We ran r2SCAN+SOC on Hf₂GaC (R3̄m) (remark: doubtful: it includes the strain energy of another functional's geometry) and found that its formation energy is -0.85 eV per atom.

We ran rigid-ion Morse (force field) on Ni2GeO4 (Fd-3m) (+1% biaxial strain in the (001) plane) and found that its energy relative to the unstrained cell is 1.701 meV/atom and its mean in-plane stress, positive in tension is 2.643 GPa.

We ran r2SCAN on Ba₄Si₂SeS₇ (P1) and found that its volume is 27.8 Å³ per atom.

When CdCu4O5 (I-4m2) is calculated with r2SCAN, the bulk modulus is 124 GPa.

We ran optB86b-vdW on InGa2AsNSb (P1) (remark: doubtful: it includes the strain energy of another functional's geometry) and found that its energy of mixing from InGa2As2Sb and InGa2N2Sb in the Cm structure is 8.509 meV/atom.

When ScHfO2 (P63/mmc) is calculated with PBEsol, the density of states within about 0.2 eV of the Fermi level is 0.393 states/eV per atom.

When AuAgPb₄ (P4/mmm) is calculated with PET-OMAD-S (machine-learned potential), the formation energy is 0.02 eV per atom.

When In₄Sn (C2/m) (-0.75% biaxial strain in the (001) plane) is calculated with PBEsol, the density of states within about 0.2 eV of the Fermi level is 0.432 states/eV per atom, the energy relative to the unstrained cell is 0.921 meV/atom and the mean in-plane stress, positive in tension is -0.803 GPa.

We ran GAM on Ag₂ZnPbS₄ (I4̄) and found that its formation energy is -0.20 eV per atom.

When CdHg₂ZnTe₄ (P3m1) is calculated with r2SCAN0, the calculated band gap is 1.54 eV.

We ran PET-OMat-S (machine-learned potential) on In₃Ga (I4/mmm) and found that its volume is 25.1 Å³ per atom.

We ran PBEsol on Zn5S2Se3 (R-3m) and found that its density of states within about 0.2 eV of the Fermi level is 0.249 states/eV per atom.

When LiPd2H (Fd-3m) is calculated with MACE-MPA-0 (machine-learned potential), the formation energy is -0.14 eV per atom.

When PtNi (R3̄m) (-1% biaxial strain in the (11-20) plane) is calculated with r2SCAN, the volume is 13.2 Å³ per atom.

When SnSTe (P6₃mc) is calculated with r2SCAN+D3(BJ) (remark: without LO-TO splitting), the highest zone-center phonon is 287 cm⁻¹.

We ran PET-MAD-S 1.6 (machine-learned potential) on InGa₅Sb₃As₃ (P3m1) and found that its volume is 26.8 Å³ per atom.

When LiAgAl2TeSe3 (Cm) is calculated with PBEsol (remark: doubtful), the static dielectric constant is 8.9.

We ran r2SCAN on SrPb5Te6 (C2/m) (+4.5% biaxial strain in the (010) plane, other dimensions held) and found that its lowest optical phonon at the zone centre (negative if imaginary) is -52.53 cm⁻¹, its mean electronic relative permittivity is 15.19 and its long-wavelength refractive index (mean over directions) is 3.897.

When MgHg₂Te₃ (Imm2) (at 6 GPa) is calculated with OFR2, the volume is 30.4 Å³ per atom.

We ran BEEF-vdW on Y₂Pt₂Ag (Immm) (on the lattice of Y2Pt2Cu) (remark: doubtful: the average over energy may be far from the value at the Fermi level itself, and can even change the other way) and found that its density of states within about 0.2 eV of the Fermi level is 0.589 states/eV per atom.

We ran r2SCAN on Zn₂CoNi (C2/m) and found that its magnetic moment is 0.49 μB per atom.

We ran r2SCAN+SOC on Zr3CuAl3Si2 (P-62m) (remark: doubtful: it includes the strain energy of another functional's geometry) and found that its formation energy is -0.68 eV per atom.

When WC-type zirconium monosulfide (+1% biaxial strain in the (10-10) plane) is calculated with LDA, the volume is 17.2 Å³ per atom. In experiments on unstrained ZrS (P4/nmm), the volume is 19.88 Å³/atom (diffraction).

When YZrAs (P4/nmm) is calculated with PBEsol (remark: without LO-TO splitting), the highest zone-center phonon is 265 cm⁻¹.